First-principles data

PET-MAD-S 1.6 (machine-learned potential) predicts that rhombohedral Y$_3$Pd$_4$ (R-3) has a volume of 20.7 Å³/atom.
DFT (PBEsol) gives CdSn4S5 (I4/mmm) (-0.75% biaxial strain in the (001) plane) a volume of 22.8 Å³/atom.
AM05 gives cubic Tl$_3$SbCl$_6$ (Fm-3m) (at p = 6 GPa) a volume of 29.0 Å³/atom.
DFT-LDA gives AlB2As3 (P-6m2) a volume of 17.2 Å³/atom.
PET-OMAD-S (machine-learned potential) predicts that rhombohedral Al$_2$NP (R3m) has a volume of 14.9 Å³/atom.
DFT (PBEsol) predicts that trigonal ordered In$_{0.5}$Ga$_{0.5}$P (P3m1) has a volume of 22.7 Å³/atom.
DFT (PBEsol) predicts that tetragonal GaBP$_2$ (P-4m2) has a volume of 15.5 Å³/atom.
RPBE predicts that SrCu2O3 (Cmmm) has a volume of 14.4 Å³/atom.
DFT (PBEsol) gives rhombohedral Co$_2$NiCu (R3m) (ε$_{biax}$ = +0.8% in the (10-10) plane) a volume of 10.7 Å³/atom.
DFT-LDA predicts that tetragonal MoGeSi (I4mm) has a volume of 13.8 Å³/atom.
PBE+D3(BJ) gives hcp cesium a volume of 116.8 Å³/atom. When Cs (Im-3m) is measured, the volume is 110.45 Å³/atom (5 K, diffraction).
DFT-LDA predicts that face-centered cubic elemental silver has a volume of 16.3 Å³/atom. Experimentally, Ag (Fm-3m) has a volume of 17.05 Å³/atom (293 K, diffraction).
SevenNet-0 (machine-learned potential) predicts that orthorhombic titanium orthosilicate (Fmmm) has a volume of 21.6 Å³/atom.
DFT (PBEsol) gives Hf3Zr2C4N (Cm) (-3% biaxial strain in the (100) plane) a volume of 11.7 Å³/atom.
DFT (PBEsol) gives hexagonal K$_5$AuAs$_2$ (P6$_3$/mmc) (ε$_{biax}$ = -0.8% in the (10-10) plane) a volume of 33.3 Å³/atom. In experiments on unstrained K5AuAs2 (P63/mmc), the volume is 34.15 Å³/atom (diffraction).
DFT (PBEsol) gives tetragonal ordered Hf$_{0.75}$Zr$_{0.25}$O$_2$ (P-42m) (under uniaxial strain of -2% in the [001] direction) a volume of 10.7 Å³/atom.
DFT (PBE) gives tetragonal VNi$_4$As$_2$ (P4$_2$/mnm) a volume of 12.9 Å³/atom.
CHGNet 0.3.0 (machine-learned potential) predicts that rock-salt gallium(III) nitride (Fm-3m) has a volume of 9.8 Å³/atom. As measured, GaN (P63mc) has a volume of 11.52 Å³/atom (diffraction).
DFT (PBE) gives B2 ruthenium aluminide (Pm-3m) (at p = 12 GPa) a volume of 12.9 Å³/atom. When RuAl (Pm-3m) at ambient pressure is measured, the volume is 13.39 Å³/atom (diffraction).
DFT (PBE) gives Ru5Rh (P-3m1) (-2.4% biaxial strain in the (0001) plane) a volume of 13.3 Å³/atom.
DFT (PBE) gives In2AlAsSb2 (P3m1) a volume of 32.0 Å³/atom.
MACE-MPA-0+D3(BJ) (machine-learned potential) predicts that orthorhombic ordered In$_{0.5}$Ga$_{0.25}$Al$_{0.25}$Sb (Fmm2) (ε$_{biax}$ = -0.75% in the (001) plane) has a volume of 31.4 Å³/atom.
r2SCAN meta-GGA gives Ta2Nb3N5 (C2/m) (at 12 GPa) a volume of 10.4 Å³/atom.
DFT (PBE) gives orthorhombic KAuZrS$_3$ (Cmcm) a volume of 23.6 Å³/atom.
DFT (PBE) predicts that GaAl2BN4 (Pm) (at 12 GPa) has a volume of 9.2 Å³/atom.
revPBE predicts that InGa (C2/m) has a volume of 24.2 Å³/atom.
optB88-vdW predicts that TiGe (F-43m) has a volume of 25.1 Å³/atom.
SevenNet-l3i5 (machine-learned potential) gives trigonal AuCuSnBi (P3m1) (ε$_{biax}$ = -1% in the (11-20) plane) a volume of 22.7 Å³/atom.
r²SCAN+D3(BJ) gives 2H-WSSe (P6$_3$mc) (at p = 1 GPa) a volume of 18.8 Å³/atom.
r2SCAN meta-GGA gives monoclinic sodium bismuthate(V) (C2/m) a volume of 15.0 Å³/atom. When NaBiO3 (R-3) is measured, the volume is 14.30 Å³/atom (diffraction).
DFT (PBE) predicts that orthorhombic SmCrS$_3$ (Pnma) has a volume of 18.6 Å³/atom.
r2SCAN meta-GGA predicts that Pb3SnTi2O9 (P4mm) (remark: doubtful: it relaxed to a cell whose proportions differ from the given one's by over 8%) has a volume of 13.5 Å³/atom.